Calculated properties

rhombohedral TiWCP in R3m, O substituting for P (O$_{\mathrm{P}}$), substitution level 1/7
functional: PBEsol
lattice constant a: 3.123 Å
lattice constant c: 17.51 Å
mean distance from the doped site to its 6 nearest neighbours: 2.539 Å
change in volume per atom: -0.980 %

tetragonal SrSe$_2$ in I4/mcm
functional: PBEsol
lattice constant a: 6.345 Å
lattice constant c: 7.955 Å

trigonal Au$_2$PdSn$_3$ in P-3m1
functional: PBEsol
lattice constant a: 4.207 Å
lattice constant c: 16.75 Å

tetragonal LaRhGe$_3$ in I4mm
functional: r²SCAN
lattice constant a: 4.434 Å
lattice constant c: 10.09 Å
density: 7.695 g/cm³
mean distance to the nearest neighbour: 2.589 Å
shortest distance between two atoms: 2.409 Å
observed: a = 4.42, c = 10.046 Å (300 K, neutron powder diffraction)